compound, space group, case, theory, remark, calculated Eg^dir [eV], experiment
SrZnOTe, P63mc, "(11-20) surface, 4.2 Å film", HSE06 hybrid DFT, -, 3.590, -
ε-InSe, -, -, HSE06@PBE, -, 1.021, "band gap 1.31 eV (4 K, near-band-edge photoluminescence peak)"
BiFS, No. 156, "2D sheet, 3L", HSE12, -, 1.164, -
GeO4Sn (001) surface, No. 12, 7.4 Å thick film, HSE06 hybrid DFT, -, 4.343, -
MgZnO2, Pmma, "(100) surface, 10.6 Å film", HSE06 hybrid DFT, -, 4.046, "MgZnO2 (alloy, P63mc): band gap 4.5 eV (film)"
NaLiTe, Pnma, -, GAM, -, 1.889, -
Mg2SSe, No. 59, -, DFT-LDA, -, 1.901, -
vacancy-ordered double perovskite Cl6K2Ti (111) surface, No. 225, 16.9 Å thick film, HSE06 hybrid DFT, -, 3.602, -
Ag2SnTe3 (100) surface, No. 36, 13.5 Å thick film, HISS, -, 1.390, -
AlInTe2 (11-20) surface, No. 160, 8.1 Å thick film, r2SCAN meta-GGA, -, 0.595, -
CaGaI3 (110) surface, No. 12, 12.9 Å thick film, TASK, -, 4.419, -
Hg3Te5Zn2 (11-20) surface, No. 160, 6.7 Å thick film, HSE06 hybrid DFT, -, 1.744, -
Cd3Hg2Se2Te3, Cm, "(010) surface, 6.7 Å film", HSEsol, -, 1.797, -
AuBaScTe3 (010) surface, No. 11, 13.0 Å thick film, HSE06 hybrid DFT, -, 1.667, -
Al5Ni2TaTi2 (101) surface, No. 127, 3.6 Å thick film, HSE06 hybrid DFT, doubtful: the gap is so narrow that the bands may be crossed or inverted, 0.081, -
rutile O2Sn (101) surface, No. 136, 5.3 Å thick film, HSEsol, -, 2.370, "bulk O2Sn (rutile, P42/mnm): band gap 3.8 eV (powder, UV-vis-NIR diffuse reflectance)"